hybrid DFT (HSE06) predicts that CsLiZnF6 (P312) (+4.5% shear strain between [11-20] and [1-100]) (remark: doubtful) has a theoretical band gap of 0.5 eV. DFT (PBEsol) gives Mg₃BN₃ (P4/mmm) a GH of 50.91 GPa, a Young's modulus (Voigt–Reuss–Hill average) of 133.7 GPa, an elastic modulus C11 of 277.5 GPa, an elastic modulus C12 of 21.66 GPa and an elastic modulus C13 of 51.42 GPa. PET-OMAD-S+D3(BJ) (machine-learned potential) gives CdMgSTe (Pmm2) (-2.25% biaxial strain in the (100) plane) a strain energy per atom of 6.300 meV atom⁻¹ and a mean in-plane normal stress in the tension-positive convention of -1.704 GPa. WC gives ScZr2AgCu2Al3 (Amm2) an electronic DOS in a window of about ±0.2 eV centered on the Fermi energy of 0.539 states/eV per atom. DFT (PBEsol) predicts that BaIBr (Pnma) has a static dielectric constant of 10. Experiment gives BaIBr (Pnma) a static permittivity of 9.93 (orthorhombic, capacitance measurement). MS-PBEl gives chalcopyrite CuBSe₂ (-1.5% axial strain in the [110] direction) a theoretical lowest direct band-gap energy E_dir of 1.751 eV. PET-MAD-S 1.6 (machine-learned potential) predicts that Ti₂CaO₅ (Pmmn) has a V/N of 13 Å3/atom. hybrid DFT (HSE06) predicts that NiPtAl2 (P4/mmm) has a theoretical band gap of 0.0 eV. PBEsol+DMFT gives CoMn₂B₂ (Cmmm) a theoretical band gap of 0.0 eV. DFT-LDA gives ZrSnCl₆ (R-3) (+0.8% axial strain in the [0001] direction) a lowest ω_opt(Γ) (< 0 if imaginary) of 52.75 cm-1. Stillinger-Weber (force field) predicts that Zn₃S₂Te (R3m) (remark: without LO-TO splitting) has a highest phonon wavenumber at q = 0 (without LO–TO splitting) of 445 cm-1. mBEEF predicts that Sr₃Na₃P₂Sb (P-62m) has a V/N of 27 Å3/atom. hybrid DFT (HSE06) predicts that AlNb₂ (I4/mmm) (in the unit cell of Nb₂In) has a lowest ω_opt(Γ) (< 0 if imaginary) of 176.2 cm-1. HISS predicts that Zn₃MgSeTe₂S (Pm) has a conduction-band effective mass of 0.18 m₀. DFT (r2SCAN) gives rhombohedral NbKO₃ (R3m) (under +3% shear between [11-20] and [1-100]) a strain energy per atom of 2.685 meV atom⁻¹ and a shear stress σs of 2.212 GPa. DFT (PBEsol) predicts that SrCaNI (R-3m) has a bulk modulus B of 51 GPa.